DFT results

We ran DFT-PBEsol on Y2PtAg (Amm2) (remark: without LO-TO splitting) and found that its highest Γ-point phonon frequency is 181 cm-1.
We ran DFT (r2SCAN) on strontium pyrotantalate (Cmcm, #63) (at 5 GPa) (remark: without LO-TO splitting) and found that its highest Γ-point phonon frequency is 909 cm-1.
When NbRh (P4/mmm) is calculated with vdW-DF-cx (remark: without LO-TO splitting), the highest Γ-point phonon frequency is 232 cm-1.
We ran DFT (r2SCAN) on Ba$_2$FeO$_6$Sc (Fm$\bar{3}$m, #225) (remark: not the ground state; without LO-TO splitting) and found that its highest Γ-point phonon frequency is 704 cm-1.
We ran DFT (r2SCAN) on Ba$_2$NbO$_6$Tl (I4/m, #87) (remark: without LO-TO splitting) and found that its highest Γ-point phonon frequency is 769 cm-1.
We ran DFT (r2SCAN) on La$_2$LuO$_6$Y (P2$_1$/c, #14) (remark: without LO-TO splitting) and found that its highest Γ-point phonon frequency is 620 cm-1.
We ran r²SCAN+D3(BJ) on C6N4 (P21/c) (at 1.5 GPa) (remark: without LO-TO splitting) and found that its highest Γ-point phonon frequency is 2341 cm-1.
We ran DFT-PBEsol on CrIr$_3$Mn$_3$V (P$\bar{6}$m2, #187) (-2% uniaxial strain along [11-20]) (remark: without LO-TO splitting) and found that its highest Γ-point phonon frequency is 296 cm-1.
We ran DFT-PBEsol on Cu$_2$InMg$_3$ (P4/mmm, #123) (+1.5% biaxial strain in the (001) plane) (remark: doubtful: the k-mesh, or the interpolation on it, may be too coarse; without LO-TO splitting) and found that its highest Γ-point phonon frequency is 273 cm-1.
When InRh$_2$Sn$_3$ (Fmm2, #42) is calculated with DFT (r2SCAN) (remark: without LO-TO splitting), the highest Γ-point phonon frequency is 225 cm-1.
We ran DFT-PBEsol on Rh$_3$Sb (Pm$\bar{3}$m, #221) (+1.2% biaxial strain in the (001) plane) (remark: without LO-TO splitting) and found that its highest Γ-point phonon frequency is 233 cm-1.
When FeB (Pnma) (on the lattice of VB) is calculated with DFT-PBEsol (remark: without LO-TO splitting), the highest Γ-point phonon frequency is 732 cm-1.
We ran DFT-PBEsol on CdHg2MgTe4 (I-4) (remark: without LO-TO splitting) and found that its highest Γ-point phonon frequency is 245 cm-1.
When Al$_2$N$_3$Sc (I$\bar{4}$m2, #119) (at 10 GPa) is calculated with DFT-PBEsol (remark: without LO-TO splitting), the highest Γ-point phonon frequency is 786 cm-1.
We ran MACE-MPA-0 (machine-learned potential) on Tl2Ag2SeTe (P-6m2) (remark: without LO-TO splitting) and found that its highest Γ-point phonon frequency is 158 cm-1.
We ran hybrid DFT (HSE06) on GeSn$_3$Zr$_8$ (P422, #89) (remark: without LO-TO splitting) and found that its highest Γ-point phonon frequency is 258 cm-1.
We ran DFT-PBEsol on Al$_3$LaPt$_4$ (R$\bar{3}$m, #166) (+1.5% biaxial strain in the (11-20) plane) (remark: without LO-TO splitting) and found that its highest Γ-point phonon frequency is 341 cm-1.
We ran DFT (LDA) on Ca$_2$OTe (P4/nmm, #129) (remark: without LO-TO splitting) and found that its highest Γ-point phonon frequency is 437 cm-1.
We ran DFT (r2SCAN) on Bi$_2$F$_8$Zn (C2/m, #12) (remark: without LO-TO splitting) and found that its highest Γ-point phonon frequency is 531 cm-1.
When Ba2TaO4 (I4/mmm) (at 6 GPa) is calculated with DFT (r2SCAN) (remark: without LO-TO splitting), the highest Γ-point phonon frequency is 595 cm-1.
We ran DFT-PBEsol on NaLiZnSe2 (P3m1) (remark: without LO-TO splitting) and found that its highest Γ-point phonon frequency is 388 cm-1.
When Ni$_2$ReTi$_3$ (P4/mmm, #123) (-1.5% uniaxial strain along [100]) is calculated with MACE-MPA-0 (machine-learned potential) (remark: without LO-TO splitting), the highest Γ-point phonon frequency is 274 cm-1.
We ran DFT (r2SCAN) on AsB$_5$N$_3$P (Imm2, #44) (at 2 GPa) (remark: without LO-TO splitting) and found that its highest Γ-point phonon frequency is 1045 cm-1.
When Al$_2$RhRu$_2$Ti (Cmmm, #65) (+2.4% uniaxial strain along [010]) is calculated with DFT (r2SCAN) (remark: without LO-TO splitting), the highest Γ-point phonon frequency is 341 cm-1.
We ran DFT (r2SCAN) on CuP$_3$Si$_2$ (Imm2, #44) (remark: without LO-TO splitting) and found that its highest Γ-point phonon frequency is 527 cm-1.
When C$_2$N$_2$TaZr$_3$ (P$\bar{6}$m2, #187) is calculated with DFT-PBEsol (remark: without LO-TO splitting), the highest Γ-point phonon frequency is 702 cm-1.
When omega-phase zirconium is calculated with DFT (LDA) (remark: without LO-TO splitting), the highest Γ-point phonon frequency is 153 cm-1.
Experiment gives As2O3 (P21/c) a highest zone-centre phonon of 814 cm⁻¹ (Raman). When As2O3 (P31c) is calculated with DFT-PBEsol (remark: without LO-TO splitting), the highest Γ-point phonon frequency is 742 cm-1.
When AgBa$_4$C$_2$LiO$_{10}$ (I$\bar{4}$2m, #121) is calculated with hybrid DFT (HSE06) (remark: without LO-TO splitting), the highest Γ-point phonon frequency is 1475 cm-1.
When AlLa (Pm-3m) is calculated with PET-OMAD-S (machine-learned potential) (remark: without LO-TO splitting), the highest Γ-point phonon frequency is 190 cm-1.
When ScZrRuFe (F-43m) (-2.25% biaxial strain in the (001) plane, other dimensions held) is calculated with hybrid DFT (HSE06) (remark: without LO-TO splitting), the highest Γ-point phonon frequency is 298 cm-1.
When Sc2SeO (R-3m) is calculated with hybrid DFT (HSE06) (remark: without LO-TO splitting), the highest Γ-point phonon frequency is 354 cm-1.